Calculated properties

tetragonal Ni4Cu3Si (I4/mmm) was studied in r²SCAN, where its average volume per atom equals 10.8 Å^3/atom. Within r²SCAN+rVV10, SrSn3Te4 (P4/mmm) is found to have an average volume per atom of 33.2 Å^3/atom. Experiment gives Mn3Fe2Ge3O12 (Ia-3d) a volume of 11.04 Å³/atom (diffraction). Within r²SCAN+U, garnet-type Mn3Fe2Ge3O12 is found to have an average volume per atom of 11.1 Å^3/atom. hexagonal CaC6 (P6_3/mmc) was studied in r²SCAN, where its average volume per atom equals 10.3 Å^3/atom. Ba6PtAg (P-31c) was studied in r²SCAN, where its average volume per atom equals 53.1 Å^3/atom. LaNiAg (Cmcm) was studied in r²SCAN, where its average volume per atom equals 21.2 Å^3/atom. Within r²SCAN+D4, trigonal Sb4SiTe7 (P-3m1) is found to have an average volume per atom of 31.5 Å^3/atom. Within r²SCAN+rVV10, monoclinic Al2Te2Se (Cc) is found to have an average volume per atom of 29.9 Å^3/atom. CaAgPO4 (Cmcm) was studied in r²SCAN, where its average volume per atom equals 12.8 Å^3/atom. Within GGA-PBEsol, hexagonal Hf5Si3 (P6_3/mcm) is found to have an average volume per atom of 18.0 Å^3/atom. orthorhombic LiNiAsO4 (Imma) was studied in r²SCAN+U, where its average volume per atom equals 9.6 Å^3/atom. NaInSnO4 (Pmc21) was studied in r²SCAN+rVV10, where its average volume per atom equals 12.2 Å^3/atom. Bi2TeS2 (R-3m) was studied in r²SCAN+rVV10, where its average volume per atom equals 28.9 Å^3/atom. Within r²SCAN+rVV10, trigonal Y3As2Te (P-3m1) is found to have an average volume per atom of 25.9 Å^3/atom. Experimentally, TiIr3 (Pm-3m) has a volume of 14.21 Å³/atom (diffraction). L12 TiIr3 was studied in r²SCAN, where its average volume per atom equals 14.3 Å^3/atom. Mg2Mn3O8 (C2/m) was studied in r²SCAN+U, where its average volume per atom equals 10.1 Å^3/atom. orthorhombic MgInCrS4 (Imma) was studied in r²SCAN, where its average volume per atom equals 20.7 Å^3/atom. orthorhombic TlWSbO6 (Ima2) was studied in r²SCAN, where its average volume per atom equals 15.2 Å^3/atom. Measurements on Rb2PtC2 (P-3m1) find a volume of 26.08 Å³/atom (diffraction). Rb2PtC2 (P-3m1) was studied in r²SCAN, where its average volume per atom equals 26.3 Å^3/atom. Within r²SCAN, monoclinic AgAsO2 (C2) is found to have an average volume per atom of 16.7 Å^3/atom. triclinic CuZn3InS5 (P1) was studied in r²SCAN, where its average volume per atom equals 20.2 Å^3/atom. Within r²SCAN+rVV10, TaNbB (Cmcm) is found to have an average volume per atom of 13.5 Å^3/atom. Experimentally, HfGeS (P4/nmm) has a volume of 17.25 Å³/atom (diffraction). Within r²SCAN, HfGeS (P4/nmm) is found to have an average volume per atom of 17.4 Å^3/atom. Within r²SCAN, monoclinic Y2ZrO5 (P2_1/c) is found to have an average volume per atom of 13.4 Å^3/atom. Within r²SCAN+rVV10, NdMg5Sb4 (P-3m1) is found to have an average volume per atom of 27.0 Å^3/atom. Within r²SCAN+U, K2NaMnO4 (Fddd) is found to have an average volume per atom of 15.6 Å^3/atom. rhombohedral Ba3Sc4O9 (R-3m) was studied in PBE0, where its average volume per atom equals 14.3 Å^3/atom. tetragonal CuIn5Te8 (P-42m) was studied in r²SCAN+rVV10, where its average volume per atom equals 34.1 Å^3/atom. orthorhombic RbEr2CuS4 (Cmcm) was studied in r²SCAN, where its average volume per atom equals 22.8 Å^3/atom. Within r²SCAN+rVV10, rhombohedral Ca4Se3 (R-3m) is found to have an average volume per atom of 28.6 Å^3/atom. Within r²SCAN, eta-carbide-type Mo3Fe3N is found to have an average volume per atom of 12.4 Å^3/atom. cubic MgPd6Tl (Fm-3m) was studied in r²SCAN, where its average volume per atom equals 15.9 Å^3/atom.